DFT results

compound, space group, system, experiment, method, result
MoP, P3m1, "As substituting for P, 1 in 18", -, PET-OMAD-S (machine-learned potential), energy of substitution 1.1 eV
NiFe(10-10) slab, "R-3m, #166", 5.7 Å thick, -, LDA, work function φ 4.7 eV
TiMo(100) slab, "Cmmm, #65", 7.8 Å thick, -, PBEsol, γ_surf 2.7 J m⁻²
MgZnO2(11-20) slab, "R3m, #160", 4.9 Å thick, -, PBEsol, γ_surf 1.3 J m⁻²
GeSiO4, "C2, #5", -, -, rSCAN, directionally averaged hole effective mass (harmonic mean) 2.758 m_e
LaRu2Si2, I4/mmm, "Ni substituting for Si, 1 in 10", -, PBEsol, a 4.200 Å; lattice parameter c 9.719 Å; mean distance between the dopant and its 4 nearest neighbours 2.447 Å; ΔV_atom/V_atom -1.238 %
In2Al2AsSb3, "Pmm2, #25", "Ti-for-In substitution (Ti(In)) (next to 2 As and 2 Sb), 1 of 8 replaced", -, LDA, total spin moment per cell 0.933 Bohr magnetons; highest spin magnetic moment among all atomic sites 0.824 Bohr magnetons
RuIr, P4/mmm, "(110) surface, 7.6 Å film", -, PBEsol, density of electronic states g(E) within roughly 0.2 eV on either side of the Fermi level 1.155 states/eV per atom
PtSn4, "Ccce, #68", -, volume 23.39 Å³/atom (diffraction), PET-OMAD-S (machine-learned potential), V/N 23 Å3/atom
dhcp Ag(0001) slab, -, 16.3 Å thick, Ag (phase not stated): work function 4.64 eV (one particular crystal face), revPBE, work function φ 4.3 eV
Cd3SSe2, P3m1, "Br substituting for Se (site 1 of 4), 8.33% Br", -, PBEsol, a 4.268 Å; lattice parameter c 20.95 Å; mean distance between the dopant and its 4 nearest neighbours 2.862 Å; ΔV_atom/V_atom 1.761 %
WS3, "P4/ncc, #130", "atomically thin sheet, 1-layer-thick film", -, PBE, ionization potential (IP) 5.8 eV